Within vdW-DF2, Cu6Sn5 (space group C2/c) is found to have a lattice constant a of 11.596 Å, a lattice constant b of 7.674 Å, a lattice constant c of 10.501 Å and a cell angle β of 98.30 degrees. Measurements on Cu6Sn5 (C2/c) find a = 11.022, b = 7.282, c = 9.827 Å (on the paper's own axes).

marcasite-type ruthenium diphosphide was studied in r²SCAN, where its lattice constant a equals 5.116 Å, its lattice constant b equals 5.902 Å and its lattice constant c equals 2.896 Å. When it is measured, a = 5.117, b = 5.891, c = 2.871 Å (diffraction, on the paper's own axes).

scandium trifluoride (space group Pm3̄m) was studied in r²SCAN, where its lattice constant a equals 4.028 Å. In the lab, ScF3 (Pm-3m) shows a = 4.014 Å (295 K, powder X-ray diffraction).

Within RPBE, HoPO4 (space group I41/amd) is found to have a lattice constant a of 7.036 Å and a lattice constant c of 6.066 Å. When HoPO4 (I41/amd) is measured, a = 6.877, c = 6.018 Å (xenotime, single crystal, single-crystal X-ray diffraction).

Within HSE06+D3, KEuGeS₄ (space group P2₁) is found to have a lattice constant a of 6.484 Å, a lattice constant b of 6.579 Å, a lattice constant c of 8.395 Å and a cell angle β of 108.00 degrees.

Ba₂YGaTe₅ (barium yttrium gallium telluride) (space group Cmc2₁) was studied in MS2, where its lattice constant a equals 4.476 Å, its lattice constant b equals 20.404 Å and its lattice constant c equals 14.070 Å. As measured, it has a = 4.441, b = 20.035, c = 14.053 Å (153 K, diffraction, on the paper's own axes).

LiF (space group Fm-3m) was studied in HSE06, where its lattice constant a equals 4.011 Å. In the lab, LiF (Fm-3m) shows a = 4.027 Å (single crystal, from 2d spacing of (200) planes).

rutile SnO2 (space group P42/mnm) was studied in rVV10, where its lattice constant a equals 4.834 Å and its lattice constant c equals 3.268 Å. As measured, it has a = 4.738, c = 3.187 Å (tetragonal).

Within BLYP, YNiC₂ (yttrium nickel carbide) (space group Amm2) is found to have a lattice constant a of 3.682 Å, a lattice constant b of 4.550 Å and a lattice constant c of 6.100 Å. In the lab, it shows a = 3.573, b = 4.508, c = 6.035 Å (orthorhombic CeNiC2-type, Amm2 setting, powder XRD, on the paper's own axes).

Li₂PbGeS₄ (space group I4̄2m) was studied in r2SCAN0, where its lattice constant a equals 6.504 Å and its lattice constant c equals 7.820 Å. In the lab, it shows a = 6.522, c = 7.76 Å.

Within BLYP, β-brass (CuZn) (space group Pm-3m) is found to have a lattice constant a of 3.029 Å. Experiment gives it a = 2.94 Å (β-brass, CsCl type, 298 K).

rock salt uranium(II) oxide was studied in rev-vdW-DF2, where its lattice constant a equals 4.836 Å. Experiment gives it a = 4.92 Å (NaCl type, 298 K).

orthorhombic zinc silicon nitride (space group Pna2₁) was studied in BEEF-vdW, where its lattice constant a equals 5.283 Å, its lattice constant b equals 6.322 Å and its lattice constant c equals 5.074 Å. In the lab, ZnSiN2 (Pna21) shows a = 5.246, b = 6.28, c = 5.022 Å (powder XRD, on the paper's own axes).

Within LDA, niobium mononitride (space group Fm3̄m) is found to have a lattice constant a of 4.356 Å. Experimentally, NbN (Fm-3m) has a = 4.42 Å (rock salt).

Within optB86b-vdW, ThSi2 (space group P6/mmm) is found to have a lattice constant a of 4.125 Å and a lattice constant c of 4.143 Å. When ThSi2 (P6/mmm) is measured, a = 4.136, c = 4.126 Å (X-ray diffraction).

FeB-type titanium monosilicide (space group Pnma) was studied in MS2, where its lattice constant a equals 6.504 Å, its lattice constant b equals 3.621 Å and its lattice constant c equals 4.987 Å. When it is measured, a = 6.55, b = 3.64, c = 4.99 Å (published cell of synthetic TiSi, on the paper's own axes).

rutile-type manganese difluoride was studied in HSEsol, where its lattice constant a equals 4.841 Å and its lattice constant c equals 3.276 Å. In the lab, it shows a = 4.87, c = 3.3 Å (rutile).

Within GGA-PBEsol, layered perovskite strontium pyroniobate (space group Cmc2₁) is found to have a lattice constant a of 3.949 Å, a lattice constant b of 26.834 Å and a lattice constant c of 5.687 Å. When it is measured, a = 3.933, b = 26.726, c = 5.683 Å (on the paper's own axes).

Cd₄P₂I₃ (space group Pbca) was studied in r²SCAN, where its lattice constant a equals 12.701 Å, its lattice constant b equals 13.028 Å and its lattice constant c equals 12.802 Å. When it is measured, a = 12.654, b = 12.89, c = 12.725 Å (diffraction, on the paper's own axes).

Within r²SCAN, InNbO4 (space group P2/c) is found to have a lattice constant a of 4.858 Å, a lattice constant b of 5.798 Å, a lattice constant c of 5.153 Å and a cell angle β of 91.02 degrees. In the lab, it shows a = 4.836, b = 5.771, c = 5.144 Å (powder X-ray diffraction, on the paper's own axes).

Within BEEF-vdW, selenium(IV) oxide (space group P4₂/mbc) is found to have a lattice constant a of 8.805 Å and a lattice constant c of 5.257 Å. When it is measured, a = 8.35, c = 5.08 Å (selenolite, 299 K, X-ray diffraction).

Within r²SCAN, α-manganese monoarsenide is found to have a lattice constant a of 3.749 Å and a lattice constant c of 5.711 Å. Measurements on MnAs (P63/mmc) find a = 3.74, c = 5.75 Å (hexagonal, X-ray diffraction).

Within GGA-PBEsol, Cs₂Hg₆S₇ (cesium mercury sulfide) (space group P4₂nm) is found to have a lattice constant a of 13.956 Å and a lattice constant c of 4.155 Å. In experiments on it, a = 13.958, c = 4.159 Å (tetragonal).

diphosphorus pentaselenide (space group P2₁/c) was studied in r²SCAN, where its lattice constant a equals 7.073 Å, its lattice constant b equals 21.166 Å, its lattice constant c equals 5.976 Å and its cell angle β equals 114.21 degrees.